Computed values

Experimentally, PtZn (P4/mmm) has a volume of 14.40 Å³/atom (diffraction). We ran r2SCAN on L10 PtZn and found that its volume is 14.2 Å³ per atom. When L21 Pd<sub>2</sub>ZrAl is calculated with r2SCAN, the volume is 16.6 Å³ per atom. As measured, Rb2TeO3 (C2/m) has a volume of 22.73 Å³/atom (diffraction). When Rb<sub>2</sub>TeO<sub>3</sub> (space group C2/m, #12) is calculated with HSE06, the volume is 24.1 Å³ per atom. We ran r2SCAN+rVV10 on Cs<sub>2</sub>KLuI<sub>6</sub> (space group Fm-3m, #225) and found that its volume is 47.8 Å³ per atom.